Simulation summary

GGA-PBEsol gives the (100) surface of HfNb3Ti2C6 (C2/m) (6.6 Å film) an electron work function of 3.86 eV. optB88-vdW predicts that the (0001) facet of Pt<sub>2</sub>Bi<sub>3</sub>Sb (R-3) (film thickness 11.9 Å) has an electron work function of 4.36 eV. r2SCAN+D3(BJ) predicts that a freestanding sheet of Sn<sub>2</sub>S<sub>2</sub>SeTe (Cm) (number of layers: 1) (remark: doubtful) has an electron work function of 5.69 eV. GGA-PBE gives the (11-20) facet of NiAs-type PtSb (film thickness 4.2 Å) an electron work function of 4.05 eV. GGA-PBEsol predicts that a S atom occupying an As lattice site (6-fold site) in a sheet of As<sub>2</sub>Te<sub>3</sub> (diarsenic tritelluride) (1 out of 12) has an electron work function of 4.17 eV. rev-vdW-DF2 predicts that a freestanding sheet of 1T-titanium(IV) selenide (P-3m1) (layer count 3) has an electron work function of 5.54 eV. PW91 gives the (11-20) surface of SnSi4C3Ge2 (P3m1) (6.9 Å film) an electron work function of 4.33 eV. Experiment gives TaS2 (P-3m1) a work function of 5.2 eV. PBE+D3(BJ) gives a freestanding sheet of 1T-tantalum disulphide (layer count 2) an electron work function of 5.09 eV.